DFT results

BMo2PW2 [P21, no. 4], +1.5% uniaxial deformation along [100], cell otherwise fixed; optB88-vdW; average DOS within approximately ±0.4 eV of the Fermi level 0.567 states/eV per atom
Ba2LaCu2TaO8 [P4/mmm]; SCAN (remark: doubtful); average DOS within approximately ±0.4 eV of the Fermi level 0.132 states/eV per atom
Co3Ni2Si10 [Immm, no. 71], +1.5% biaxial strain parallel to (001); LAK; average DOS within approximately ±0.4 eV of the Fermi level 0.201 states/eV per atom
VWO5 [Pmn21], on the lattice of SnWO5; GGA-PBE (remark: doubtful); average DOS within approximately ±0.4 eV of the Fermi level 0.191 states/eV per atom; spin polarisation near the Fermi level 73.92 %
Al6Re [Cmcm, no. 63]; GGA-PBEsol; average DOS within approximately ±0.4 eV of the Fermi level 0.247 states/eV per atom
Fe2S5Se5Ta4 [Cm, no. 8], ferromagnetic order; LDA; average DOS within approximately ±0.4 eV of the Fermi level 0.429 states/eV per atom; highest spin moment of any atom 0.001 μ_B
half-Heusler MnPdSb, ↑↓↑↓ spin stacking of (001) planes; AM05; average DOS within approximately ±0.4 eV of the Fermi level 0.457 states/eV per atom; highest spin moment of any atom 4.221 μ_B; vs measured: MnPdSb (F-43m): ordered moment = 3.95 μB (for Mn, XMCD sum rules)
CoNiSi4 [C2/m, no. 12], [001] axis strained uniaxially by -1.5%; GGA-PBE; average DOS within approximately ±0.4 eV of the Fermi level 0.198 states/eV per atom; strain energy 1.704 meV/atom; stress along the uniaxial loading direction (positive for tension) -2.882 GPa
C2Ge5Si5Sn2 [R3m, no. 160], [0001] axis strained uniaxially by +1%; r²SCAN; average DOS within approximately ±0.4 eV of the Fermi level 0.098 states/eV per atom
GeP8Si5 [Pm, no. 6], +3% biaxial strain in (010), no Poisson relaxation; r²SCAN; average DOS within approximately ±0.4 eV of the Fermi level 0.134 states/eV per atom
CoFeSn2 [P6/mmm, no. 191], +3.6% biaxial strain in (0001), no Poisson relaxation; GGA-PBE; average DOS within approximately ±0.4 eV of the Fermi level 0.873 states/eV per atom; spin polarisation near the Fermi level -10.34 %; highest spin moment of any atom 2.200 μ_B; ⟨σ∥⟩ (tension positive) 8.336 GPa
C6Mo5W [Amm2, no. 38], [001] axis strained uniaxially by -1.5%; PBE+SOC; average DOS within approximately ±0.4 eV of the Fermi level 0.213 states/eV per atom
S2Se8Sn4W [P3m1, no. 156]; rev-vdW-DF2; average DOS within approximately ±0.4 eV of the Fermi level 0.253 states/eV per atom
Mo2Se8TaW [Pmm2, no. 25], +1.5% biaxial strain parallel to (010); PBE+D3(BJ); average DOS within approximately ±0.4 eV of the Fermi level 0.251 states/eV per atom; strain energy 5.813 meV/atom; ⟨σ∥⟩ (tension positive) 3.120 GPa
thiospinel Cr2FeS4; GGA-PBEsol (remark: doubtful: the average over energy may be far from the value at the Fermi level itself, and can even change the other way); average DOS within approximately ±0.4 eV of the Fermi level 0.498 states/eV per atom; spin polarisation near the Fermi level 87.22 %
IrSi8Ti4W3 [Pm, no. 6], pressurized to 12 GPa; GGA-PBEsol; average DOS within approximately ±0.4 eV of the Fermi level 0.588 states/eV per atom
S6SeSn2TeW2 [P3m1, no. 156]; LDA; average DOS within approximately ±0.4 eV of the Fermi level 0.319 states/eV per atom
Bi2Pt8Te [P4/mmm, no. 123], pressurized to 4.5 GPa; LDA; average DOS within approximately ±0.4 eV of the Fermi level 0.418 states/eV per atom
NbPRe [Pnma, no. 62], at the lattice parameters of NbMnP; GGA-PBEsol; average DOS within approximately ±0.4 eV of the Fermi level 0.721 states/eV per atom
Ni2RuSi8Ti [Cmmm, no. 65], pressurized to 12 GPa; GGA-PBEsol; average DOS within approximately ±0.4 eV of the Fermi level 0.288 states/eV per atom
Co2Ni3Si10 [I4/mmm, no. 139]; WC; average DOS within approximately ±0.4 eV of the Fermi level 0.186 states/eV per atom
CGe5Pb2Si4 [P3m1, no. 156], pressurized to 4.5 GPa; r²SCAN; average DOS within approximately ±0.4 eV of the Fermi level 0.324 states/eV per atom
NbO8Ta2W [P2/m, no. 10]; r²SCAN; average DOS within approximately ±0.4 eV of the Fermi level 0.426 states/eV per atom
ZrWSn2Se4S4 [C2/m], +1.5% biaxial strain in the (100) plane; r²SCAN (remark: doubtful: the average over energy may be far from the value at the Fermi level itself, and can even change the other way); average DOS within approximately ±0.4 eV of the Fermi level 0.384 states/eV per atom